Simulation summary

When V2FeNi3Ga2 in Pn-3m is calculated with DFT-PBE, the formation energy from the elements is -0.27 eV per atom.

We ran DFT-PBEsol on Ag2GaAlO4 in P-3m1 (remark: without LO-TO splitting) and found that its highest phonon wavenumber at q = 0 (without LO–TO splitting) is 723 cm-1.

We ran PBEsol+SOC on rock-salt LaN in Fm-3m (+2% biaxial strain in the (001) plane) and found that its E_strain is 9.686 meV per atom and its ⟨σ∥⟩ (tension positive) is 4.307 GPa.

We ran r2SCAN+SOC on a 2D form of ordered W0.5Mo0.5Se2 and found that its conduction band minimum below the vacuum level is 3.89 eV.

We ran DFT-PBEsol on monoclinic KO3Cl (+2.25% shear strain between [100] and [010]) and found that its nearest-neighbor distance averaged over all atoms is 1.752 Å, its distance from potassium to the closest atom in its first coordination shell is 2.767 Å and its d_max from K to its first coordination shell is 3.186 Å.

Experiment gives SiC (P3m1) a volume of 10.34 Å³/atom (diffraction). We ran PET-OMat-S (machine-learned potential) on 19H-SiC in P3m1 and found that its V/N is 10.5 Å3/atom.

In the lab, Ga2O3 (R-3c) shows a band gap of 5.1 eV (α, corundum). When α-Ga2O3 is calculated with LAK, the computed bandgap energy is 3.33 eV.

When HfSn3O8 in Cmmm (-1.5% biaxial strain in the (001) plane) is calculated with DFT-PBE, the E_strain is 5.628 meV per atom and the ⟨σ∥⟩ (tension positive) is -4.527 GPa.

We ran DFT-PBE on Mo3Ni in Pm-3m and found that its density of states N(E) averaged over approximately EF ± 0.2 eV is 0.814 states/eV per atom, its mean Fermi speed is 5.212 10⁵ m/s, its G_VRH is 74.44 GPa, its Young's modulus (Voigt–Reuss–Hill average) is 202.5 GPa, its second-order elastic constant C11 is 282.1 GPa and its second-order elastic constant C12 is 220.5 GPa.

When CrTaO4 in I41md (+2% biaxial strain in the (001) plane) is calculated with SevenNet-0 (machine-learned potential), the E_strain is 8.499 meV per atom and the ⟨σ∥⟩ (tension positive) is 5.873 GPa.

When Mg4GeBr4 in P-43m is calculated with DFT-PBE, the formation energy from the elements is -0.85 eV per atom.

We ran DFT-PBE on Ni4GeSi3 in Pm (+2.4% biaxial strain in the (010) plane, other dimensions held) and found that its nearest-neighbor distance averaged over all atoms is 2.331 Å, its distance from nickel to the closest atom in its first coordination shell is 2.305 Å and its d_max from Ni to its first coordination shell is 2.859 Å.

Measurements on Al1.5Ga0.5O3 (alloy, R-3c) find a band gap of 7.88 eV (film, XPS energy-loss onset). When ordered Al1.5Ga0.5O3 in R3 is calculated with DFT (LDA), the computed Eg^dir is 4.542 eV.

When Ba2SrSn3O9 in P4/mmm is calculated with DFT-r2SCAN, the V/N is 13.9 Å3/atom.

When ZrCoBi in F-43m (-1.5% uniaxial strain along [001]) is calculated with DFT-PBEsol, the V/N is 19.1 Å3/atom.

When Cd3GaN in Pm-3m is calculated with DFT-r2SCAN, the lowest zone-center optical phonon frequency (negative if imaginary) is -42.51 cm-1.

When NiCuIn in P3m1 is calculated with DFT-PBE (remark: doubtful: it includes the strain energy of another functional's geometry), the formation energy from the elements is 0.02 eV per atom.

When H2HgSnO4 in Pmc21 is calculated with DFT-r2SCAN, the computed Eg^dir is 0.662 eV.

When AuSn8Sb in C222 (+1.5% biaxial strain in the (010) plane, other dimensions held) is calculated with DFT-PBEsol, the density of states N(E) averaged over approximately EF ± 0.2 eV is 0.493 states/eV per atom.

We ran DFT-PBE on Rb4AgInH8 in Cmmm and found that its formation energy from the elements is 0.07 eV per atom.

We ran DFT-PBE on SrPbTi2O6 in P4/mmm (at 12 GPa) (remark: doubtful) and found that its directional harmonic mean hole mass ⟨1/mh*⟩⁻¹ is 1.382 m_e.

When Rb4AgFeF8 in C2/m is calculated with DFT-PBEsol (remark: not the ground state), the maximum site-projected spin moment is 3.696 Bohr magnetons.

We ran GFN1-xTB (tight binding) on ordered Si0.5Ge0.25Sn0.25 in Pmm2 (+3% biaxial strain in the (001) plane) (remark: without LO-TO splitting) and found that its highest phonon wavenumber at q = 0 (without LO–TO splitting) is 433 cm-1.

We ran HSE06@PBE on BaLiAgGeSe4 in I-4 (+3% uniaxial strain along [001]) and found that its computed bandgap energy is 1.57 eV.

We ran DFT-HSE06 on InScAl2N4 in P3m1 (+2% biaxial strain in the (10-10) plane) and found that its computed bandgap energy is 2.44 eV.

We ran Vashishta (force field) on SiO2 in Pna21 (-3% biaxial strain in the (001) plane) and found that its E_strain is 5.111 meV per atom and its ⟨σ∥⟩ (tension positive) is -1.987 GPa.

We ran PET-MAD-S 1.6 (machine-learned potential) on GaAl2N3 in Cmc21 and found that its V/N is 10.7 Å3/atom.

When TiSi2O6 in C2 is calculated with PET-OMAD-S (machine-learned potential), the V/N is 14.8 Å3/atom.

When Hf4Zr3Mn in Pmm2 (+2.25% shear strain between [001] and [010]) is calculated with DFT (LDA), the density of states N(E) averaged over approximately EF ± 0.2 eV is 1.068 states/eV per atom, the spin polarisation of the electronic states near the Fermi level is 4.58 % and the maximum site-projected spin moment is 3.079 Bohr magnetons.

We ran HSE06@PBE on Pb2SnZrO6 in P4/mmm and found that its computed Eg^dir is 3.567 eV.

When Ta5W2C7 in R-3m is calculated with DFT-PBE (remark: without LO-TO splitting), the highest phonon wavenumber at q = 0 (without LO–TO splitting) is 671 cm-1.

As measured, MgLa2TiO6 (P21/c) has a = 5.564 Å (powder XRD, on the paper's own axes). When double perovskite MgLa2TiO6 is calculated with DFT-PBEsol, the unit-cell parameter a is 5.524 Å, the b-axis lattice constant is 5.573 Å, the length of lattice vector c is 9.567 Å, the ρ_calc is 6.151 g/cm^3, the nearest-neighbor distance averaged over all atoms is 2.052 Å and the β (conventional cell) is 125.2 deg.